DFT results

[HSE06 hybrid DFT] orthorhombic SmSrSbS4 in Pnma, #62 (remark: 4f levels left out): calculated band gap = 2.0 eV
[r2SCAN+rVV10] rhombohedral Zn2Sr6As2Se5 in R-3m, #166: calculated band gap = 0.8 eV
[HSE06 hybrid DFT] tetragonal In2CdGeN4 in I-4, #82: calculated band gap = 1.0 eV
[r2SCAN meta-GGA] PbBe3Al2O7 in P63mc: calculated band gap = 4.6 eV
[HSE06+D3] (C3AsN3BrF7)(C3AsN3F8)3 in P1: calculated band gap = 5.3 eV
[HSE06 hybrid DFT] rhombohedral WNaSiBP4 in R3m, #160: calculated band gap = 0.8 eV
[HSE06 hybrid DFT] monoclinic NbS2I2 in C2/m, #12: calculated band gap = 2.2 eV
[HSE06 hybrid DFT] hexagonal Sr-Sn compound Sr2Sn in P-62m, #189: calculated band gap = 0.1 eV
[r2SCAN meta-GGA] triclinic monobasic calcium phosphate (CaH4P2O8) in P-1, #2: calculated band gap = 6.5 eV
[HSE06 hybrid DFT] orthorhombic cesium copper vanadium telluride CsCu2VTe4 in Pma2, #28: calculated band gap = 1.1 eV
[r2SCAN meta-GGA] orthorhombic GaZn2AsS2 in Imm2, #44: calculated band gap = 1.3 eV
[r2SCAN+rVV10] monoclinic barium tantalum arsenide Ba2TaAs3 in C2/c, #15: calculated band gap = 0.8 eV
[HSE06 hybrid DFT] orthorhombic potassium vanadium trioxide (KVO3) in Pbcm, #57: calculated band gap = 4.7 eV [measured: band gap = 3.1 eV (powder, 295 K, diffuse reflectance)]
[r2SCAN0] rhombohedral lanthanum scandium indium fluoride LaSc7In8F48 in R-3, #148: calculated band gap = 9.7 eV
[r2SCAN meta-GGA] orthorhombic cadmium tantalum nitride Cd2TaN3 in Cmc21, #36: calculated band gap = 1.5 eV
[r2SCAN+rVV10] rhombohedral Sb2Te in R-3m, #166: calculated band gap = 0.0 eV